First-principles data

[PBEsol] PdAg3 [P-6m2, hexagonal], (11-20) surface, t_film = 7.0 Å: DOS near EF (about ±0.2 eV) = 0.448 states/eV per atom
[SevenNet-0+D3(BJ) (machine-learned potential)] HfSSe [P3m1, trigonal], 2D form, 2 layers thick: energy of cleavage = 0.45 J m-2
[PW91] SrCaSTe [R3m, rhombohedral], (11-20) surface, t_film = 8.8 Å: ionization potential = 4.08 eV
[SevenNet-l3i5 (machine-learned potential)] ordered Mg0.8Zn0.2O [I4/m, tetragonal]: Voigt–Reuss–Hill shear modulus = 90.83 GPa, E_VRH = 226.7 GPa, second-order elastic constant C11 = 255.5 GPa, second-order elastic constant C12 = 90.80 GPa, second-order elastic constant C13 = 101.9 GPa, second-order elastic constant C33 = 248.1 GPa
[PBEsol] B6P5As [Cm, monoclinic], neutral P monovacancy (V_P) (site 4 of 5), supercell size: 36 atoms (remark: doubtful: the moment doesn't fit the electron count, so bands are partly filled on this k-mesh): total magnetization of the cell = 0.558 Bohr magnetons, maximum local spin moment = 0.064 Bohr magnetons
[vdW-DF2] Si4GeC3 [P-43m, cubic], N-for-Ge substitution (N_Ge), 1 in every 4 substituted: DOS near EF (about ±0.4 eV) = 0.045 states/eV per atom
[PBEsol] ZnSiCS [R3m, rhombohedral], (11-20) surface, t_film = 6.6 Å: average distance from each atom to its closest neighbor = 1.951 angstrom, extent of the slab's atomic coordinates along the surface normal = 6.008 angstrom, shortest interatomic contact = 1.766 angstrom
[PBEsol] TlGaTe2 (thallium gallium telluride) [I4/mcm, tetragonal], Cd-for-Ga substitution (Cd_Ga), 1 in every 8 substituted: substitution energy E_sub = 0.49 eV
[optB88-vdW] SnGe [R-3m]: DOS near EF (about ±0.4 eV) = 0.181 states/eV per atom
[PET-OMat-S (machine-learned potential)] AlCu [Pmmn, orthorhombic]: volume per atom = 13.6 A^3/atom [expt.: AlCu (C2/m): volume 14.03 Å³/atom (diffraction)]
[MACE-MPA-0 (machine-learned potential)] Ta2C (tantalum hemicarbide) [Fd-3m, cubic], (001) surface, t_film = 6.6 Å: surface energy per unit area = 2.60 J m-2
[r2SCAN] Hf3C2N [I4/mmm, tetragonal], (110) surface, t_film = 9.1 Å (remark: doubtful: it includes the strain energy of another functional's geometry): surface energy per unit area = 1.74 J m-2
[PBE] MgH2MoO5 [P-1, triclinic], neutral Mo monovacancy (V_Mo), supercell size: 36 atoms: average outward breathing displacement of the defect's nearest neighbours = -0.693 angstrom, maximum displacement of a host atom from its unrelaxed position = 1.683 angstrom
[PBEsol] CoCdAs [P4/nmm], (100) surface, 4.0 Å film: surface energy per unit area = 0.85 J m-2
[LDA] TiPt2S2Se4 [P3m1, trigonal]: DOS near EF (about ±0.4 eV) = 0.300 states/eV per atom
[PBEsol] 3R-molybdenum disulfide [R3m, rhombohedral], 2D form, 3 layers thick (remark: doubtful): E_vac − E_CBM = 4.40 eV [expt.: MoS2 (P63/mmc): electron affinity 4 eV]
[r2SCAN] In3AlGa2N6 [P31m, trigonal], (10-10) surface, t_film = 10.1 Å (remark: doubtful: it includes the strain energy of another functional's geometry): surface energy per unit area = 1.36 J m-2
[PBE+D3(BJ)] Bi4Sb4TeSe11 [Pm] (remark: doubtful: the gap is so narrow that the bands may be crossed or inverted): calculated energy band gap = 0.12 eV
[SevenNet-0+D3(BJ) (machine-learned potential)] BiSbSe2Te [C2/m, monoclinic]: Voigt–Reuss–Hill shear modulus = 14.18 GPa, E_VRH = 38.43 GPa
[r2SCAN] ordered Ta0.4Nb0.6N [P-6m2, hexagonal], neutral N monovacancy (V_N) (site 3 of 3), supercell size: 40 atoms: average outward breathing displacement of the defect's nearest neighbours = 0.014 angstrom, maximum displacement of a host atom from its unrelaxed position = 0.026 angstrom
[HSE06@PBE] CsTlClI [P4mm, tetragonal], (110) surface, t_film = 6.8 Å: calculated energy band gap = 4.00 eV
[PBEsol] TiGeSb [P4/nmm, tetragonal], (100) surface, t_film = 9.2 Å: average distance from each atom to its closest neighbor = 2.697 angstrom, extent of the slab's atomic coordinates along the surface normal = 7.451 angstrom, shortest interatomic contact = 2.598 angstrom
[PBE+D3(BJ)] Bi3SbSe2Te4 [Cm, monoclinic]: average interlayer distance d = 9.795 angstrom
[r2SCAN] vacancy-ordered double perovskite rubidium hexachloropalladate [Fm-3m, cubic], (111) surface, t_film = 5.7 Å: ionization potential = 7.05 eV